BiI3 (space group P-31m), sheet, 2 layers | DFT (LDA) | ionization potential: 6.55 eV [lab value: BiI3 (R-3): ionisation energy = 6.3 eV (film, ultraviolet photoelectron spectroscopy)]
diamond-cubic Sn, (110) facet, 11.8 Å film with H-terminated surfaces | DFT-r2SCAN | ionization potential: 4.60 eV
Si₄SnGe₃ (space group Pm) | DFT-PBE | mean distance from Ge to its 4 nearest neighbours: 2.490 Å | mean distance from Sn to its 4 nearest neighbours: 2.576 Å
zinc-blende CdSe (space group F-43m), (110) facet, t_film = 10.9 Å | PBE+D4 | calculated band gap: 1.26 eV [lab value: bulk CdSe (zincblende, F-43m): band gap = 1.7 eV (300 K)]